compound  space group  case  functional  remark  result  experiment
Sr2Pt3ZnSb4  P-4m2, #115  -  GGA-PBEsol  -  energy of formation -0.71 eV/atom  -
beryllium telluride  F-43m, #216  under biaxial strain of +1.6% in the (111) plane  HSE06 hybrid DFT  -  volume 22.9 Å³/atom  -
Cs2ScAgH6  Fm-3m  -  r2SCAN meta-GGA  -  calculated band gap 2.33 eV  -
C6H2Cl2O4  P21/c, #14  -  r2SCAN+D3(BJ)  -  shortest distance from H to its first shell of neighbours 0.991 Å; longest distance from H to its first shell of neighbours 0.991 Å  -
MoReSe4  -  freestanding sheet  rev-vdW-DF2  -  work function 4.38 eV  -
MoMn2Ga  Fm-3m  -  GGA-PBEsol  -  volume 12.3 Å³/atom  -
strontium trisulfide  Aea2, #41  under biaxial strain of +1.2% in the (001) plane  SevenNet-l3i5 (machine-learned potential)  doubtful: it relaxed to a cell whose proportions differ from the given one's by over 8%  energy relative to the unstrained cell 1.009 meV/atom; mean in-plane stress, positive in tension 0.520 GPa  -
MnTe2  Fd-3m  -  SCAN+rVV10  -  net moment 1.02 μB/atom  -
CuAs2O6  P-1, #2  using the CuV2O6 cell parameters  GGA-PBEsol  doubtful  hole mass (harmonic mean over directions) 2.909 m_e  -
C12H12Br4CuN2  P-1, #2  at 2 GPa  r2SCAN+D3(BJ)  -  density of states within about 0.4 eV of the Fermi level 0.082 states/eV per atom  -
InGa2BSb4  R3m, #160  -  r2SCAN meta-GGA  -  density of states within about 0.2 eV of the Fermi level 0.059 states/eV per atom  -
RbTlRuF6  F-43m, #216  -  SOGGA11  -  spin polarisation near the Fermi level -100 %; largest spin moment on one atom 1.502 μB  -
ordered MgHfPt2Sb0.5As1.5  C2, #5  under biaxial strain of -2.4% in the (001) plane  SevenNet-l3i5 (machine-learned potential)  -  energy relative to the unstrained cell 10.52 meV/atom; mean in-plane stress, positive in tension -3.570 GPa  -
wolframite-type nickel molybdate  -  at 20 GPa  PBEsol+U  -  net moment 0.33 μB/atom  -
Ba2GeF8  C2/m, #12  -  evGW0@r2SCAN  -  calculated band gap 9.92 eV  -
gray As  R-3m  -1% uniaxial strain along [1-100]  DFT-LDA  -  volume 20.4 Å³/atom  unstrained As (R-3m): volume = 21.33 Å³/atom (78 K, diffraction)
TiCo2  I41/amd  -  GGA-PBEsol  -  energy of formation -0.35 eV/atom  -
In4AgAl3  P4/mmm  -  GGA-PBEsol  -  density of states within about 0.2 eV of the Fermi level 0.396 states/eV per atom  -
ScAuIn5  P4/mmm  -  DFT-LDA  -  density of states within about 0.2 eV of the Fermi level 0.448 states/eV per atom  -
Li2CuCl3  I4/mmm, #139  -  MACE-MPA-0 (machine-learned potential)  -  shear modulus (Hill average) 16.37 GPa; Young's modulus (Hill average) 42.95 GPa; elastic constant C11 60.08 GPa; elastic constant C12 19.80 GPa; elastic constant C13 30.69 GPa; elastic constant C33 61.42 GPa  -
Sr3Pd3Ga2Sn  Imm2, #44  -  SevenNet-l3i5 (machine-learned potential)  -  volume 23.7 Å³/atom  -
C28H14Cl2N4  P-1, #2  under biaxial strain of +2.25% in the (001) plane  rVV10  -  lowest optical phonon at the zone centre (negative if imaginary) 48.85 cm⁻¹  -
ZnCN2  R-3m  +1% uniaxial strain along [1-100]  r2SCAN+rVV10  -  energy relative to the unstrained cell 0.347 meV/atom; uniaxial stress, positive in tension 1.225 GPa  -
BeCu2SiSe4  Pmm2  -  B1WC  -  calculated band gap 0.98 eV  -